Calculated properties

- ZrSSe (P63mc), at 1 GPa: LDA density of states within about 0.2 eV of the Fermi energy 0.284 states/eV per atom
- L21 TaRu2Al: PBE density of states within about 0.2 eV of the Fermi energy 0.030 states/eV per atom, Hill-averaged shear modulus G_H 137.1 GPa, VRH Young's modulus 346.2 GPa, single-crystal elastic constant C11 437.1 GPa, single-crystal elastic constant C12 146.6 GPa, single-crystal elastic constant C44 131.8 GPa
- RbP3C5 (Amm2): PBE density of states within about 0.2 eV of the Fermi energy 0.098 states/eV per atom
- ZrTiSi2 (Pmn21): PW91 density of states within about 0.2 eV of the Fermi energy 0.302 states/eV per atom
- Mn2SSe (P-6m2), -2% uniaxial strain along [1-100]: PBE (remark: doubtful) density of states within about 0.2 eV of the Fermi energy 0.223 states/eV per atom
- Sn4As3 (R-3m): PBEsol (remark: doubtful) density of states within about 0.2 eV of the Fermi energy 0.351 states/eV per atom
- CoNi2Cu (Cmmm): PBEsol density of states within about 0.2 eV of the Fermi energy 1.296 states/eV per atom, mean magnitude of the group velocity on the Fermi surface 2.314 10⁵ m/s, spin polarization P close to the Fermi level -74.02 %, maximum local spin moment 1.822 μB
- hexagonal close-packed lutetium: r2SCAN density of states within about 0.2 eV of the Fermi energy 1.653 states/eV per atom, mean magnitude of the group velocity on the Fermi surface 3.057 10⁵ m/s
- InBP2 (P3m1), +1% uniaxial strain along [0001]: PBEsol density of states within about 0.2 eV of the Fermi energy 0.161 states/eV per atom, mean magnitude of the group velocity on the Fermi surface 3.944 10⁵ m/s, elastic strain energy 1.270 meV atom⁻¹, uniaxial stress (tension positive) 2.227 GPa
- platinum monogermanide (P63/mmc): LAK density of states within about 0.2 eV of the Fermi energy 0.385 states/eV per atom, mean magnitude of the group velocity on the Fermi surface 9.104 10⁵ m/s
- delta-tungsten carbide, +1.5% biaxial strain in the (0001) plane: r2SCAN density of states within about 0.2 eV of the Fermi energy 0.145 states/eV per atom, elastic strain energy 12.81 meV atom⁻¹, mean biaxial stress (tension positive) 12.87 GPa
- CoCu (P2/m): LDA density of states within about 0.2 eV of the Fermi energy 1.010 states/eV per atom, spin polarization P close to the Fermi level -63.97 %, maximum local spin moment 1.576 μB
- fcc Ir (Fm-3m): PBE density of states within about 0.2 eV of the Fermi energy 0.936 states/eV per atom, mean magnitude of the group velocity on the Fermi surface 7.770 10⁵ m/s, Hill-averaged shear modulus G_H 222.6 GPa, VRH Young's modulus 551.3 GPa, single-crystal elastic constant C11 592.6 GPa, single-crystal elastic constant C12 230.8 GPa [observed: shear modulus = 214 GPa, Young's modulus = 538 GPa (fcc, 298 K), C11 = 580 GPa (single crystal, 300 K), C12 = 242 GPa (fcc, 298 K)]
- ScAl2 (Fd-3m), on the lattice of ScCo2: vdW-DF-C09 density of states within about 0.2 eV of the Fermi energy 0.578 states/eV per atom
- hexagonal silver nickelate (P63/mmc), on the lattice of AuNiO2: r2SCAN density of states within about 0.2 eV of the Fermi energy 0.398 states/eV per atom, spin polarization P close to the Fermi level 100 %, maximum local spin moment 0.967 μB [observed: unstrained AgNiO2 (2H delafossite, charge-ordered tripled cell, P6322): ordered moment = 1.552 μB (for Ni, 4 K, neutron powder diffraction)]
- MoCrC2 (P-3m1), on the lattice of MoVC2: PBE+SOC density of states within about 0.2 eV of the Fermi energy 0.481 states/eV per atom, mean magnitude of the group velocity on the Fermi surface 2.747 10⁵ m/s